| Compound | Symmetry | Case | Method | Remark | Result | experiment |
|---|---|---|---|---|---|---|
| tetragonal Cu₂FeNi | P4mm, No. 99 | - | r2SCAN+rVV10 | - | V/N 11.2 Å³/atom | - |
| rhombohedral antimony | R-3m, No. 166 | +0.5% biaxial strain parallel to (11-20) | r2SCAN+D3(BJ)-ATM | - | V/N 31.0 Å³/atom | unstrained Sb (R-3m): volume 30.14 Å³/atom (diffraction) |
| tetragonal NiPtSi | P4/nmm, No. 129 | - | MACE-MPA-0 (machine-learned potential) | - | elastic stiffness constant C44 28.98 GPa; Hill-averaged Poisson ratio 0.402; polycrystalline longitudinal sound velocity 4.606 km s⁻¹; polycrystalline shear wave velocity 1.867 km s⁻¹; Debye temperature (elastic) 268.6 K | - |
| tetragonal GaPt₂SrTi | I-4m2, No. 119 | -1% biaxial strain parallel to (001) | r²SCAN | - | near-Fermi-level density of states (DOS, window half-width ≈ 0.2 eV) 0.914 states/eV per atom; energy difference ΔE with respect to the unstrained lattice 1.520 meV atom⁻¹; mean in-plane normal stress in the tension-positive convention -1.314 GPa | - |
| trigonal Cl₆CsLiTe | P312, No. 149 | - | r2SCAN+D4 | - | lowest optical phonon frequency at Γ (imaginary shown as negative) 37.91 cm-1; one-third of the trace of the high-frequency dielectric tensor 2.920; long-wavelength refractive index n_∞ averaged over polarisation directions 1.709; linear birefringence (e-ray index minus o-ray index) -0.117 | - |
| tetragonal NiPdTi₂ | P4mm, No. 99 | - | r²SCAN | without LO-TO splitting | highest optical phonon frequency at Γ 278 cm-1 | - |
| 2H-gallium(II) sulfide | - | - | r2SCAN+D3(BJ) | - | lowest optical phonon frequency at Γ (imaginary shown as negative) 22.06 cm-1; directionally averaged lattice thermal conductivity κ_L at 300 K 26.62 W m-1 K-1; κ_lat ⊥ c at 300 K 38.94 W m-1 K-1; orientation-averaged phonon thermal conductivity at 300 K for isotopically pure material 28.71 W m-1 K-1 | thermal conductivity 10 W/(m K) (single crystal, in the basal plane, 295 K, steady-state heat flow) |
| hexagonal strontium nitride iodide | P6₃/mmc, No. 194 | at 0.5 GPa | PBEsol | - | V/N 25.8 Å³/atom | Sr2NI (R-3m) at ambient pressure: volume 26.69 Å³/atom (150 K, diffraction) |
| tetragonal Pb₅SSe₃Te | I4mm, No. 107 | -2.25% uniaxial deformation along [001] | r²SCAN | - | energy difference ΔE with respect to the unstrained lattice 2.879 meV atom⁻¹; longitudinal stress in uniaxial tension (+) or compression (−) -1.498 GPa | - |
| triclinic Br₅Ca₂ClLi₂ | P1, No. 1 | - | HSE06 | - | enthalpy of formation -2.08 eV/atom | - |
| orthorhombic La₂PdZn | Amm2, No. 38 | - | LDA | - | near-Fermi-level density of states (DOS, window half-width ≈ 0.2 eV) 1.079 states/eV per atom; mean magnitude of the group velocity on the Fermi surface 2.381 10⁵ m/s | - |
| CrB4 | Immm | - | revTPSS | - | near-Fermi-level density of states (DOS, window half-width ≈ 0.2 eV) 0.105 states/eV per atom | - |
| orthorhombic Al₃InP₃Sb | Amm2, No. 38 | in the unit cell of GaAl₃P₃Sb | HSE06 | - | theoretical E_gap 0.32 eV | - |
| hexagonal AsBaNa | P6₃/mmc, No. 194 | - | PET-OMat-S (machine-learned potential) | without LO-TO splitting | highest optical phonon frequency at Γ 168 cm-1 | - |
| hexagonal Ag₂Cu₃In | P-62m, No. 189 | - | r²SCAN | - | enthalpy of formation 0.10 eV/atom | - |
| tetragonal Ag₂GaSn | P4/mmm, No. 123 | - | r²SCAN | - | near-Fermi-level density of states (DOS, window half-width ≈ 0.2 eV) 0.304 states/eV per atom; mean magnitude of the group velocity on the Fermi surface 12.38 10⁵ m/s; directionally averaged bare plasma frequency 8.917 eV; ab-plane unscreened plasma frequency 9.219 eV; ħω_p,c 8.281 eV; ρ × λ (directional average) 8.698 10⁻¹⁶ Ω m² | - |
| orthorhombic CoMn | Pmma, No. 51 | at 2 GPa | PBEsol | - | near-Fermi-level density of states (DOS, window half-width ≈ 0.2 eV) 0.962 states/eV per atom; mean magnitude of the group velocity on the Fermi surface 2.829 10⁵ m/s | - |
| Au2Al2SSe3 | C2 | - | PBEsol | - | lowest optical phonon frequency at Γ (imaginary shown as negative) 35.34 cm-1; one-third of the trace of the high-frequency dielectric tensor 8.631; long-wavelength refractive index n_∞ averaged over polarisation directions 2.938 | - |
| monoclinic HSeTeY | Pm, No. 6 | - | rev-vdW-DF2 | - | theoretical E_g (direct) 1.154 eV | - |
| tetragonal AgCu₂Pd₃ | P4/mmm, No. 123 | - | LDA | - | near-Fermi-level density of states (DOS, window half-width ≈ 0.2 eV) 0.896 states/eV per atom | - |
| Sn2GeSi | P-6m2 | - | PBEsol+D3(BJ) | - | theoretical E_gap 0.00 eV | - |
| monoclinic C₃GeSi₃Sn₅ | Cm, No. 8 | - | LDA | - | near-Fermi-level density of states (DOS, window half-width ≈ 0.4 eV) 0.097 states/eV per atom | - |
| orthorhombic AgMgO₂ | Cmmm, No. 65 | - | MACE-MPA-0 (machine-learned potential) | without LO-TO splitting | highest optical phonon frequency at Γ 482 cm-1 | - |
| orthorhombic IrMo₂Rh | Pmmm, No. 47 | - | GAM | - | V/N 14.8 Å³/atom | - |
| trigonal AsAuLa | P3m1, No. 156 | - | HISS+SOC | - | near-Fermi-level density of states (DOS, window half-width ≈ 0.2 eV) 0.469 states/eV per atom; mean magnitude of the group velocity on the Fermi surface 4.965 10⁵ m/s | - |
| BaRh2Cu3 | P6/mmm | - | r²SCAN | - | mass density 8.867 g/cc; lattice constant c 4.284 Å | - |
| CrB-type nickel monoboride | - | -3% uniaxial deformation along [010] | MACE-MPA-0 (machine-learned potential) | - | energy difference ΔE with respect to the unstrained lattice 8.704 meV atom⁻¹; longitudinal stress in uniaxial tension (+) or compression (−) -11.88 GPa | - |
| tetragonal Fe2B | I4/mcm | at 8 GPa | MACE-MPA-0 (machine-learned potential) | without LO-TO splitting | highest optical phonon frequency at Γ 554 cm-1 | - |
| HfTiMo2Si4 | Pm | - | PBEsol | - | enthalpy of formation -0.58 eV/atom | - |
| MgMnSi | P4/nmm | - | LDA | not the ground state | near-Fermi-level density of states (DOS, window half-width ≈ 0.2 eV) 0.539 states/eV per atom; spin polarization near the Fermi level 3.87 %; maximum atom-resolved spin moment 1.750 μ_B | - |
| tetragonal Hf₂LiNZr | P4/mmm, No. 123 | - | PET-OMat-S (machine-learned potential) | - | enthalpy of formation -0.58 eV/atom | - |
| MgZnPoTe | Cc | - | DSH | - | theoretical E_g (direct) 2.281 eV | - |